Calculated properties

* 4H-SiC (P6_3mc), +1% biaxial strain in the (11-20) plane: DFT (PBEsol) (remark: without LO-TO splitting) top zone-centre optical mode 885 cm⁻¹; vs expt.: unstrained SiC (3-layer polytype, F-43m): highest zone-centre phonon = 795 cm⁻¹ (Raman)
* α-ThSi2-type LaSi2 (I41/amd), +2.25% shear strain between [110] and [001]: r2SCAN meta-GGA average nearest-neighbour interatomic distance 2.597 Å, shortest bond length from Si to its first coordination sphere 2.333 Å, maximum first-shell bond length around silicon 2.455 Å